compound & symmetry & system & theory & result & observed \\
\hline
vysotskite (PdS) & - & 6 GPa & r²SCAN & length of lattice vector a 6.375 angstrom; c 6.552 angstrom; D$_{calc}$ 6.908 g/cm³; nearest-neighbor distance averaged over all atoms 2.308 angstrom; smallest first-neighbour distance of sulfur 2.305 angstrom; maximum first-shell bond length around sulfur 2.333 angstrom & PdS (P42/m) at ambient pressure: density = 6.7 g/cm³ (300 K); PdS (PdS type, P42/m) at ambient pressure: a = 6.44, c = 6.64 Å \\
Pt$_{3}$NiGe$_{2}$Si$_{2}$ & Pm, No. 6 & biaxially strained by +2% in the (100) plane & PBEsol & length of lattice vector a 5.368 angstrom; unit cell dimension b 3.667 angstrom; c 6.157 angstrom; D$_{calc}$ 11.58 g/cm³; nearest-neighbor distance averaged over all atoms 2.412 angstrom; smallest first-neighbour distance of silicon 2.357 angstrom & - \\
Mo$_{12}$Pt$_{2}$AgAl & P2/m, No. 10 & biaxially strained by -1% in the (010) plane & PBE & length of lattice vector a 7.006 angstrom; unit cell dimension b 5.047 angstrom; c 7.015 angstrom; D$_{calc}$ 11.22 g/cm³; nearest-neighbor distance averaged over all atoms 2.537 angstrom; smallest first-neighbour distance of aluminum 2.734 angstrom & - \\
WMoSe$_{3}$Te & P3m1, No. 156 & biaxially strained by +1.6% in the (0001) plane & rev-vdW-DF2 & length of lattice vector a 3.415 angstrom; c 13.20 angstrom; D$_{calc}$ 8.030 g/cm³; nearest-neighbor distance averaged over all atoms 2.590 angstrom; smallest first-neighbour distance of tungsten 2.560 angstrom; maximum first-shell bond length around tungsten 2.726 angstrom & - \\
Ta$_{2}$O$_{5}$ & Pmmn, No. 59 & ε_[010] = -2.25%, uniaxial & PBE & length of lattice vector a 3.905 angstrom; unit cell dimension b 12.81 angstrom; c 3.929 angstrom; D$_{calc}$ 7.467 g/cm³; nearest-neighbor distance averaged over all atoms 1.900 angstrom; smallest first-neighbour distance of oxygen 1.845 angstrom & unstrained Ta2O5 (rhombic): density = 8.2 g/cm³ \\
Mo5B2Si & I4/mcm & +1.2% biaxial strain in the (001) plane & r²SCAN & length of lattice vector a 6.094 angstrom; c 10.97 angstrom; D$_{calc}$ 8.629 g/cm³; nearest-neighbor distance averaged over all atoms 2.318 angstrom; smallest first-neighbour distance of boron 2.105 angstrom; maximum first-shell bond length around boron 2.420 angstrom & unstrained Mo5B2Si (T2, I4/mcm): density = 8.81 g/cm³; unstrained Mo5B2Si (I4/mcm): a = 6.01, c = 11.049 Å (diffraction) \\
Ba$_{3}$HfZr$_{2}$O$_{9}$ & Cmmm, No. 65 & biaxially strained by +3% in the (001) plane & PBEsol & length of lattice vector a 6.087 angstrom; unit cell dimension b 18.26 angstrom; c 4.121 angstrom; D$_{calc}$ 6.649 g/cm³; nearest-neighbor distance averaged over all atoms 2.275 angstrom; smallest first-neighbour distance of oxygen 2.060 angstrom & - \\
Rb$_{2}$AgInBr$_{6}$ & Fm-3m, No. 225 & - & PBEsol & length of lattice vector a 10.86 angstrom; D$_{calc}$ 4.530 g/cm³; nearest-neighbor distance averaged over all atoms 2.921 angstrom; smallest first-neighbour distance of bromine 2.684 angstrom; maximum first-shell bond length around bromine 2.745 angstrom & - \\
MnRhIn$_{2}$ & Fm-3m, No. 225 & 3 GPa & PBE & length of lattice vector a 6.483 angstrom; D$_{calc}$ 9.446 g/cm³; nearest-neighbor distance averaged over all atoms 2.807 angstrom & - \\
AuIn$_{4}$ & Ccce, No. 68 & biaxially strained by -1% in the (010) plane & r²SCAN & length of lattice vector a 6.366 angstrom; unit cell dimension b 12.22 angstrom; c 6.363 angstrom; D$_{calc}$ 8.805 g/cm³; nearest-neighbor distance averaged over all atoms 2.853 angstrom; smallest first-neighbour distance of gold 2.853 angstrom & - \\
Ru$_{7}$Rh & Amm2, No. 38 & - & PBEsol & length of lattice vector a 2.690 angstrom; unit cell dimension b 8.504 angstrom; c 9.324 angstrom; D$_{calc}$ 12.62 g/cm³; nearest-neighbor distance averaged over all atoms 2.620 angstrom & - \\
YSc$_{3}$O$_{6}$ & R3, No. 146 & ε_[0001] = +0.8%, uniaxial & PBEsol & length of lattice vector a 5.473 angstrom; c 14.56 angstrom; D$_{calc}$ 4.216 g/cm³; nearest-neighbor distance averaged over all atoms 2.097 angstrom; smallest first-neighbour distance of yttrium 2.177 angstrom; maximum first-shell bond length around yttrium 2.420 angstrom & - \\
SnCl$_{4}$ & P2/c, No. 13 & biaxially strained by +1.6% in the (001) plane & r2SCAN+D3(BJ) & length of lattice vector a 6.407 angstrom; unit cell dimension b 7.307 angstrom; c 6.168 angstrom; D$_{calc}$ 3.178 g/cm³; nearest-neighbor distance averaged over all atoms 2.396 angstrom; smallest first-neighbour distance of chlorine 2.322 angstrom & - \\
YScGa$_{2}$O$_{6}$ & P2$_{1}$/c, No. 14 & biaxially strained by -3% in the (001) plane & PBEsol & length of lattice vector a 5.147 angstrom; unit cell dimension b 5.133 angstrom; c 9.925 angstrom; D$_{calc}$ 5.379 g/cm³; nearest-neighbor distance averaged over all atoms 1.889 angstrom; smallest first-neighbour distance of oxygen 1.819 angstrom & - \\
Cd$_{3}$MnTe$_{4}$ & Pmm2, No. 25 & biaxially strained by +3% in the (001) plane & r²SCAN & length of lattice vector a 4.733 angstrom; unit cell dimension b 9.473 angstrom; c 6.214 angstrom; D$_{calc}$ 5.379 g/cm³; nearest-neighbor distance averaged over all atoms 2.806 angstrom; smallest first-neighbour distance of tellurium 2.758 angstrom & - \\
Hf$_{3}$ZrS$_{4}$Se$_{4}$ & P3m1, No. 156 & - & PBE+D3(BJ) & length of lattice vector a 7.329 angstrom; c 5.914 angstrom; D$_{calc}$ 6.463 g/cm³; nearest-neighbor distance averaged over all atoms 2.580 angstrom; smallest first-neighbour distance of hafnium 2.532 angstrom; maximum first-shell bond length around hafnium 2.671 angstrom & - \\
MnFe & Pm-3m, No. 221 & ε_[111] = -3%, uniaxial & PBEsol & length of lattice vector a 2.758 angstrom; D$_{calc}$ 8.777 g/cm³; nearest-neighbor distance averaged over all atoms 2.329 angstrom; smallest first-neighbour distance of iron 2.329 angstrom; maximum first-shell bond length around iron 2.408 angstrom; ⟨ε$_{⊥}$⟩ 0.713 % & - \\
Ni$_{3}$Cu$_{5}$ & P2/m, No. 10 & biaxially strained by -1.5% in the (010) plane & PBE & length of lattice vector a 4.327 angstrom; unit cell dimension b 2.568 angstrom; c 8.280 angstrom; D$_{calc}$ 9.051 g/cm³; nearest-neighbor distance averaged over all atoms 2.488 angstrom; smallest first-neighbour distance of nickel 2.479 angstrom & - \\
Nd$_{7}$Mn$_{4}$InSi$_{12}$ & P4/m, No. 83 & - & PBE & length of lattice vector a 10.47 angstrom; c 4.280 angstrom & - \\
Cd$_{2}$TiSiO$_{6}$ & Fm-3m, No. 225 & - & PBEsol & length of lattice vector a 7.398 angstrom; D$_{calc}$ 6.508 g/cm³; nearest-neighbor distance averaged over all atoms 1.956 angstrom & - \\
ordered Ga$_{0.5}$Al$_{0.5}$N & P3m1, No. 156 & - & PBE & length of lattice vector a 3.172 angstrom; c 5.143 angstrom; D$_{calc}$ 4.623 g/cm³; nearest-neighbor distance averaged over all atoms 1.922 angstrom; smallest first-neighbour distance of aluminum 1.908 angstrom; maximum first-shell bond length around aluminum 1.920 angstrom & - \\
BaSrMo$_{2}$O$_{6}$ & P4/mmm, No. 123 & biaxially strained by -3.6% in the (001) plane & PBEsol & length of lattice vector a 3.845 angstrom; c 8.137 angstrom; D$_{calc}$ 7.080 g/cm³; nearest-neighbor distance averaged over all atoms 2.104 angstrom; smallest first-neighbour distance of molybdenum 1.923 angstrom; maximum first-shell bond length around molybdenum 2.068 angstrom & - \\
GaAlBAs$_{3}$ & P3m1, No. 156 & biaxially strained by -0.8% in the (0001) plane & PBE & length of lattice vector a 3.809 angstrom; c 9.586 angstrom; D$_{calc}$ 4.581 g/cm³; nearest-neighbor distance averaged over all atoms 2.278 angstrom; smallest first-neighbour distance of aluminum 2.399 angstrom; maximum first-shell bond length around aluminum 2.457 angstrom & - \\
TiMo & Cmmm, No. 65 & 4 GPa & PBE & length of lattice vector a 3.150 angstrom; unit cell dimension b 4.635 angstrom; c 4.274 angstrom; D$_{calc}$ 7.654 g/cm³; nearest-neighbor distance averaged over all atoms 2.655 angstrom; smallest first-neighbour distance of titanium 2.655 angstrom & - \\